Compound, Space group, Case, Method, Result, measured
ordered Hf0.5Zr0.5O2, I-4m2, -, MACE-MPA-0 (machine-learned potential), shear modulus (Hill average) 38.00 GPa; Young's modulus (Hill average) 105.6 GPa; elastic constant C11 279.0 GPa; elastic constant C12 104.0 GPa; elastic constant C13 119.7 GPa; elastic constant C33 203.6 GPa, -
ZrTaNb4N6, P3m1, -, PET-MAD-S 1.6 (machine-learned potential), shear modulus (Hill average) 179.3 GPa; Young's modulus (Hill average) 432.1 GPa; elastic constant C11 485.9 GPa; elastic constant C12 161.8 GPa; elastic constant C13 84.44 GPa; elastic constant C33 564.5 GPa, -
Nb3TiO8, P2/m, -, MACE-MPA-0 (machine-learned potential), shear modulus (Hill average) 73.89 GPa; Young's modulus (Hill average) 199.1 GPa, -
rock-salt InN, Fm-3m, on the lattice of ScN, vdW-DF2, shear modulus (Hill average) 130.9 GPa; Young's modulus (Hill average) 335.3 GPa; elastic constant C11 429.6 GPa; elastic constant C12 167.5 GPa; elastic constant C44 130.8 GPa, -
ordered GaSe0.5S0.5, P-6m2, -, r2SCAN+D4, shear modulus (Hill average) 20.51 GPa; Young's modulus (Hill average) 50.91 GPa; elastic constant C11 112.4 GPa; elastic constant C12 29.14 GPa; elastic constant C13 8.98 GPa, -
Zr4WSi5, R-3m, -, PET-MAD-S 1.6 (machine-learned potential), shear modulus (Hill average) 36.05 GPa; Young's modulus (Hill average) 99.07 GPa; elastic constant C11 191.0 GPa; elastic constant C12 97.29 GPa; elastic constant C13 113.8 GPa; elastic constant C33 151.6 GPa, -
B4N3P, Pmm2, -, GFN1-xTB (tight binding), shear modulus (Hill average) 250.3 GPa; Young's modulus (Hill average) 584.7 GPa; Poisson's ratio (Hill average) 0.168; Vickers hardness (empirical estimate) 37.80 GPa; longitudinal speed of sound in a polycrystal 13.79 km/s, -
zinc-blende ZnSe, F-43m, -, PET-OMAD-S (machine-learned potential), shear modulus (Hill average) 27.82 GPa; Young's modulus (Hill average) 72.65 GPa; elastic constant C11 85.02 GPa; elastic constant C12 51.00 GPa; elastic constant C44 38.69 GPa, "shear modulus 29 GPa (polycrystal, 298 K), Young's modulus 70.3 GPa (polycrystal, CVD), C11 81 GPa (cubic ZnS structure), C12 46.2 GPa, C44 40.5 GPa (cubic)"
LaYSb2, P4/mmm, -, PET-MAD-S 1.6 (machine-learned potential), shear modulus (Hill average) 31.22 GPa; Young's modulus (Hill average) 79.00 GPa; elastic constant C11 96.15 GPa; elastic constant C12 53.78 GPa; elastic constant C13 18.14 GPa; elastic constant C33 132.7 GPa, -
HLuO2, Pa-3, on the lattice of HInO2, GGA-PBEsol, shear modulus (Hill average) 78.06 GPa; Young's modulus (Hill average) 208.3 GPa; elastic constant C11 317.9 GPa; elastic constant C12 154.8 GPa; elastic constant C44 75.84 GPa, -
zincblende indium phosphide, -, -, DFT-LDA, shear modulus (Hill average) 33.92 GPa; Young's modulus (Hill average) 87.75 GPa; elastic constant C11 100.4 GPa; elastic constant C12 56.14 GPa; elastic constant C44 45.16 GPa, "shear modulus 34.3 GPa (isotropic average of measured elastic constants), Young's modulus 92 GPa (zincblende, single crystal, 300 K, any direction within (111) plane, derived from measured elastic constants, ultrasound velocity), C11 102.2 GPa (zinc blende, 300 K), C12 56.1 GPa, C44 46 GPa (single crystal, 298 K)"
TaCrC2, P4/mmm, -, PET-OMat-S (machine-learned potential), shear modulus (Hill average) 156.7 GPa; Young's modulus (Hill average) 387.3 GPa; elastic constant C11 444.4 GPa; elastic constant C12 190.0 GPa; elastic constant C13 96.67 GPa; elastic constant C33 544.2 GPa, -
WS3, P4/nmm, -, PET-MAD-S 1.6 (machine-learned potential), shear modulus (Hill average) 23.57 GPa; Young's modulus (Hill average) 59.96 GPa; elastic constant C11 136.4 GPa; elastic constant C12 85.33 GPa; elastic constant C13 16.21 GPa; elastic constant C33 29.65 GPa, -
ScInGa2O6, R3, -, SevenNet-0+D3(BJ) (machine-learned potential), shear modulus (Hill average) 68.16 GPa; Young's modulus (Hill average) 182.2 GPa; elastic constant C11 302.0 GPa; elastic constant C12 158.2 GPa; elastic constant C13 126.5 GPa; elastic constant C33 258.5 GPa, -
δ-niobium nitride, -, at 9 GPa, PET-OMAD-S (machine-learned potential), shear modulus (Hill average) 157.0 GPa; Young's modulus (Hill average) 410.6 GPa; elastic constant C11 740.6 GPa; elastic constant C12 162.8 GPa; elastic constant C44 101.8 GPa; Poisson's ratio (Hill average) 0.307, "NbN (Fm-3m) at ambient pressure: shear modulus 165 GPa (Voigt average of elastic constants measured by neutron scattering), Young's modulus 400 GPa (sound velocity), C11 608 GPa (295 K, neutron scattering), C12 134 GPa (295 K, neutron scattering), C44 117 GPa (295 K, neutron scattering), Poisson's ratio 0.26 (sound velocity)"
In4PAsSb2, P3m1, -, GGA-PBE, shear modulus (Hill average) 20.83 GPa; Young's modulus (Hill average) 53.81 GPa; elastic constant C11 71.49 GPa; elastic constant C12 32.32 GPa; elastic constant C13 23.06 GPa; elastic constant C33 87.04 GPa, -